Simulation summary

Calculations on tantalum niobium silicide (Ta3Nb3Si4) (Amm2) ((001) biaxial strain, ε = -0.8%) with PET-OMat-S (machine-learned potential) yield an energy relative to the unstrained cell of 2.155 meV/atom and a mean in-plane stress, positive in tension of -2.727 GPa. With DFT (LDA), we obtain for Ni3Au (Imm2) (+1.5% biaxial strain in the (010) plane, other dimensions held) a calculated band gap of 0.0 eV. With DFT-PBEsol, we obtain for tetragonal TiH2 an elastic Debye temperature of 459.4 K. Calculations on Cd2MgTe3 (I-4m2) with HSE06@PBE yield a calculated smallest direct gap of 1.978 eV. With MACE-MPA-0 (machine-learned potential), we obtain for Ru2Pt intermetallic (R32) a volume of 14 Å³/atom. With MACE-MPA-0 (machine-learned potential), we obtain for SnO2 (Fddd) a volume of 23 Å³/atom. As measured, SnO2 (P42/mnm) has a volume of 11.92 Å³/atom (diffraction). Calculations on PdPt2Ni intermetallic (Pmmm) (ε = -3.6% along [010], all other strain components zero) with DFT (LDA) yield a density of states within about 0.2 eV of the Fermi level of 1.640 states/eV per atom, a mean Fermi velocity of 2.938 10⁵ m/s and a largest spin moment on one atom of 0.000 μB. Calculations on Hg6S3SeTe2 (P3m1) with Stillinger-Weber (force field) (remark: without LO-TO splitting) yield a highest zone-center phonon of 335 cm-1. With DFT-PBE, we obtain for MnCuAl2 intermetallic (P4/mmm) a volume of 13 Å³/atom. With DFT-PBEsol, we obtain for lanthanum nickel silicide (La3Ni4Si4) (Immm) ((001) biaxial strain, ε = +0.5%) a lattice constant a of 4.092 Å, a lattice constant b of 4.165 Å, a lattice constant c of 23.26 Å, a density of 6.397 g/cm³, a mean distance to the nearest neighbour of 2.544 Å and a shortest distance from Ni to its first shell of neighbours of 2.332 Å. As measured, La3Ni4Si4 (Immm) has a = 4.13, b = 4.176, c = 23.578 Å (X-ray diffraction, on the paper's own axes). Calculations on SbFeO3 (R3c) (AFM, alternating (0001) planes) with DFT (LDA) yield a density of 6.528 g/cm³ and a mean distance to the nearest neighbour of 1.951 Å. Calculations on barium strontium titanium oxide (BaSr2Ti3O9) (P4/mmm) with SevenNet-l3i5 (machine-learned potential) yield a formation energy of -3.1 eV/atom.